DFT results

| Compound | Symmetry | System | Theory | Remark | Result | measured |
|---|---|---|---|---|---|---|
| V2NbC | Cmcm, #63 | - | HISS+SOC | - | mean atomic volume 11.5 A^3/atom | - |
| VSSe | P3m1 | - | rVV10 | without LO-TO splitting | highest Γ-point phonon frequency 387 1/cm | - |
| HgCd5Se3Te3 | P3m1, #156 | - | DFT-PBEsol | without LO-TO splitting | highest Γ-point phonon frequency 188 1/cm | - |
| Sn3Ge5 | P-4m2, #115 | (110) biaxial strain, ε∥ = +1.5%, ε⊥ = 0 | HISS | - | DOS within ~0.2 eV of EF 0.006 states/eV per atom; total energy per atom referenced to zero strain 5.510 meV/atom; half-trace of the in-plane stress tensor (compression negative) 2.096 GPa | - |
| MgCd2STe2 | I-4m2, #119 | - | DFT-r2SCAN | - | enthalpy of formation -0.79 eV per atom | - |
| SnCa2F8 | C2/m, #12 | - | SevenNet-0 (machine-learned potential) | - | enthalpy of formation -3.25 eV per atom | - |
| RhZr2Y | P4mm, #99 | - | DFT-PBEsol | doubtful | electrical resistivity at 300 K 104.7 μΩ-cm | - |
| Ti2Hf2CN3 | Pmmm, #47 | - | DFT-PBEsol | - | lowest Γ-point phonon frequency excluding acoustic modes (imaginary reported as negative) 125.7 1/cm; λ 0.496; electronic MFP λe (T = 300 K) 6.445 nm | - |
| TiRu5Si4 | P4/mmm, #123 | - | DFT-r2SCAN | - | mean atomic volume 12.8 A^3/atom | - |
| Sc6CoO12 | R-3 | - | PBEsol+SOC | - | DOS within ~0.4 eV of EF 0.482 states/eV per atom; largest local magnetic moment (spin contribution) 1.493 μB; largest orbital moment magnitude on any atom 0.042 μB | - |
| ZnAu3 | P4/mmm, #123 | - | DFT (LDA) | - | DOS within ~0.2 eV of EF 0.268 states/eV per atom; average vF 11.54 10⁵ m/s | - |
| AuK5Br4 | C2/m, #12 | - | evGW@r2SCAN | - | calculated Eg (direct) 6.535 eV | - |
| AlZn2Mo | P4/mmm, #123 | - | PET-OMAD-S (machine-learned potential) | - | mean atomic volume 14.0 A^3/atom | - |
| GaAl3 | Pm-3m, #221 | - | optPBE-vdW | - | lowest Γ-point phonon frequency excluding acoustic modes (imaginary reported as negative) 100.5 1/cm | - |
| VTiNbSi6 | Fmm2, #42 | - | PET-OMAD-S (machine-learned potential) | - | lowest Γ-point phonon frequency excluding acoustic modes (imaginary reported as negative) 111.8 1/cm | - |
| CaSrBaTeO6 | Cm, #8 | - | DFT-r2SCAN | - | effective mass of electrons 0.50 mₑ | - |
| LaYSe4 | C2/m | - | DFT-HSE06 | - | mean atomic volume 28.4 A^3/atom | - |
| GaIn4P5 | I-4, #82 | - | DFT-r2SCAN | without LO-TO splitting | highest Γ-point phonon frequency 354 1/cm | - |
| MgLiP | P63mc, #186 | - | DFT-r2SCAN | - | average κL at 300 K 7.284 W/(m K); phonon thermal conductivity κph in the plane normal to c at 300 K 7.593 W/(m K); lattice thermal conductivity in the c direction at 300 K 6.664 W/(m K); directionally averaged lattice thermal conductivity at 300 K without isotope scattering 7.392 W/(m K) | - |
| antiperovskite CuNi3N | - | - | DFT-PBEsol | - | enthalpy of formation -0.06 eV per atom | - |
| tetradymite-type Bi2Te2Se | - | strained +5.4% in shear between [11-20] and [1-100] | PET-MAD-S 1.6+D3(BJ) (machine-learned potential) | without LO-TO splitting | highest Γ-point phonon frequency 151 1/cm | unstrained Bi2Te2Se (R-3m): highest zone-centre phonon = 157.7 cm⁻¹ (8 K, Raman scattering) |
| GaInAg2O4 | P-6m2, #187 | - | DFT-r2SCAN | - | mean atomic volume 13.3 A^3/atom | - |
| FeTi5 | P4/mmm, #123 | - | DFT-r2SCAN | - | lowest Γ-point phonon frequency excluding acoustic modes (imaginary reported as negative) 98.59 1/cm | - |
| ZnY4Si3 | P4/mmm, #123 | - | DFT-PBEsol | - | mean atomic volume 21.0 A^3/atom | - |
| Ga5P4Sb | I-4 | - | PET-OMat-S (machine-learned potential) | - | lowest Γ-point phonon frequency excluding acoustic modes (imaginary reported as negative) 90.96 1/cm; average κL at 300 K 29.30 W/(m K); phonon thermal conductivity κph in the plane normal to c at 300 K 29.69 W/(m K); lattice thermal conductivity in the c direction at 300 K 28.52 W/(m K); directionally averaged lattice thermal conductivity at 300 K without isotope scattering 30.61 W/(m K) | - |
| Sn2Al3RhY3 | P-62m, #189 | - | MS2 | - | DOS within ~0.2 eV of EF 0.258 states/eV per atom | - |
| pyrite-type PtSb2 | Pa-3 | -1.5% biaxial strain in the (001) plane | DFT-r2SCAN | - | lowest Γ-point phonon frequency excluding acoustic modes (imaginary reported as negative) 80.47 1/cm | - |
| InIrFeZr | F-43m, #216 | - | DFT (LDA) | - | DOS within ~0.2 eV of EF 0.299 states/eV per atom; average vF 2.354 10⁵ m/s | - |
| NiAl2Si | P63/mmc, #194 | - | MACE-MPA-0 (machine-learned potential) | - | enthalpy of formation -0.16 eV per atom | - |
| Li2HfP2 | P-3m1 | - | DFT-r2SCAN | - | mean atomic volume 16.8 A^3/atom | - |
| Na4BrCl3 | Amm2, #38 | - | DFT-HSE06 | - | calculated band gap 5.59 eV | - |
| NbLuO4 | Cmc21, #36 | - | DFT-PBEsol | - | lowest Γ-point phonon frequency excluding acoustic modes (imaginary reported as negative) 64.19 1/cm; direction-averaged optical dielectric constant 5.176; isotropically averaged refractive index n(λ → ∞) 2.275 | - |